How well do first-principles methods describe A15 Nb3Ge?

Band gap
- calculated, LDA: 0.00 eV
- calculated, PBE: 0.00 eV
- calculated, MS2: 0.00 eV
- calculated, MS-B86bl: 0.00 eV
- calculated, RPBE: 0.00 eV
- calculated, WC: 0.00 eV
- calculated, PW91: 0.00 eV
- calculated, TPSS: 0.00 eV
- calculated, r²SCAN: 0.00 eV
- calculated, LDA (VWN): 0.00 eV
- calculated, HSE06: 0.00 eV
- calculated, rev-vdW-DF2: 0.00 eV
- calculated, MS-PBEl: 0.00 eV
- calculated, PBEsol: 0.00 eV
- experiment: 0 eV (a metal, no gap)